ordered Si0.5Ge0.5 in P3m1, strained +0.75% in shear between [1-100] and [0001]
functional: rSCAN
remark: doubtful: the k-points may have missed a band edge, or a crossing of bands
theoretical E_gap: 0.6 eV
experiment: Si0.5Ge0.5 (alloy, amorphous): optical gap 1.43 eV (film, hydrogenated a-Si,Ge:H, about 50 at.% Ge, magnetron sputtered, Tauc plot)

BaCd2Sb2 in P-3m1
functional: r2SCAN
elastic stiffness constant C33: 66.36 GPa
elastic stiffness constant C44: 13.79 GPa
Poisson's ratio (Voigt–Reuss–Hill average): 0.292
longitudinal wave velocity of the polycrystalline aggregate: 3.297 km/s
transverse wave speed cT in a polycrystalline solid: 1.787 km/s
Debye temperature (elastic): 185.5 K

L10 IrTa
functional: r2SCAN
cell volume per atom: 16 Å³ per atom
experiment: IrTa (Pmma): volume 15.47 Å³/atom (diffraction)

CuAu-ordered Ga2PAs in P-4m2, on the lattice of Al2PAs
functional: GW (G0W0 from PBE)
theoretical minimum direct band gap: 1.545 eV
experiment: GaP0.5As0.5 (alloy, F-43m): smallest direct gap 2.04 eV (polycrystal, 1e+17 carriers per cm³, 300 K, electroreflectance)

B2 AlCo in Pm-3m, uniaxial strain ε = +1.5% along [111]
functional: SevenNet-0 (machine-learned potential)
remark: without LO-TO splitting
highest optical phonon frequency at Γ: 249 cm^-1

CuGaSSe in Cc
functional: AM05+U
cell volume per atom: 20 Å³ per atom

LuO3Y in P3m1
functional: PBEsol
reciprocal of the direction-averaged inverse hole effective mass: 0.853 m_0
G_VRH: 49.47 GPa
polycrystalline Young's modulus (Hill): 134.2 GPa
elastic stiffness constant C11: 261.4 GPa
elastic stiffness constant C12: 151.2 GPa

ordered Ta0.5Nb0.5N in Cm
functional: r2SCAN
shortest Nb nearest-neighbour distance: 2.043 Å
maximum first-shell bond length around niobium: 2.188 Å

F6LaLu in P2/m, uniaxial strain ε = +2.4% along [010]
functional: SevenNet-l3i5 (machine-learned potential)
cell volume per atom: 16 Å³ per atom

Ge5S3Se7 in P3m1, on the lattice of Sn5S3Se7
functional: LDA
N(E) within ~0.4 eV of EF: 0.408 states/eV per atom

Cd2HgSeTe2 in P3m1
functional: SevenNet-l3i5 (machine-learned potential)
G_VRH: 12.43 GPa
polycrystalline Young's modulus (Hill): 33.45 GPa
elastic stiffness constant C11: 56.96 GPa
elastic stiffness constant C12: 28.33 GPa
elastic stiffness constant C13: 23.73 GPa
elastic stiffness constant C33: 59.96 GPa

ordered Cs0.5K0.5 in Pm-3m
functional: LAK
cell volume per atom: 94 Å³ per atom

AlAs3In6P4 in R3m, uniaxial strain ε = -0.5% along [0001]
functional: PBEsol
mean ε_trans: 0.120 %

4H-SZn, -0.75% equibiaxial strain in (0001)
functional: PBEsol
softest optical mode frequency at q = 0 (negative if unstable): 47.31 cm^-1

F4Pb in I4/mmm
functional: PBE+D3(BJ)
cell volume per atom: 15 Å³ per atom
experiment: volume 14.48 Å³/atom (diffraction)

AgMg2Zn in Fm-3m
functional: r2SCAN
N(E) within ~0.2 eV of EF: 0.257 states/eV per atom
avg. Fermi velocity vF: 13.27 10⁵ m/s
G_VRH: 29.28 GPa
polycrystalline Young's modulus (Hill): 76.23 GPa
elastic stiffness constant C11: 77.78 GPa
elastic stiffness constant C12: 57.32 GPa

HfTiO4 in I-4m2, +1% uniaxial strain along [001]
functional: PBEsol
softest optical mode frequency at q = 0 (negative if unstable): -90.19 cm^-1
average high-frequency dielectric constant: 5.403
directionally averaged long-wavelength refractive index: 2.324
optical anisotropy Δn (ne − no): -0.143
experiment: HfTiO4 (orthorhombic, Pbcn): refractive index 2.08 (film, at 550 nm, as deposited, XPS Hf:Ti 0.48:0.52)

β-tin-type InSb, +1.6% equibiaxial strain in (001)
functional: PET-MAD-S 1.6 (machine-learned potential)
cell volume per atom: 28 Å³ per atom
experiment: unstrained InSb (F-43m): volume 33.85 Å³/atom (diffraction)

ordered RuGe0.25Si0.75 in R3, uniaxial strain ε = -2.4% along [0001]
functional: PET-OMat-S (machine-learned potential)
E_strain: 7.309 meV/atom
tension-positive uniaxial stress: -7.186 GPa

ordered Al0.5Ga0.5As in P-4m2, (001)-plane biaxial strain: +1.6%, cell clamped out of plane
functional: PBEsol
remark: without LO-TO splitting
highest optical phonon frequency at Γ: 371 cm^-1

B4Co6Li in P-6m2
functional: MACE-MPA-0 (machine-learned potential)
formation energy per atom: -0.2 eV/atom

NiAs-type ScTe
functional: PBE
N(E) within ~0.2 eV of EF: 0.840 states/eV per atom
avg. Fermi velocity vF: 2.913 10⁵ m/s

SnGe in P63/mmc, at 6 GPa
functional: r2SCAN
remark: doubtful: it includes the strain energy of another functional's geometry
enthalpy difference with respect to the zincblende (ZB) structure: 102.7 meV/atom

TiS in P-6m2, +1% uniaxial strain along [0001]
functional: PBEsol
lattice parameter a: 3.212 Å
cell length c: 3.218 Å
ρ_calc: 4.616 g/cm3
mean nearest-neighbour (NN) spacing: 2.455 Å
shortest S nearest-neighbour distance: 2.455 Å
maximum first-shell bond length around sulfur: 2.455 Å
experiment: unstrained TiS (P-6m2): a = 3.287, c = 3.21 Å (powder); unstrained TiS (P63/mmc): density 4.46 g/cm³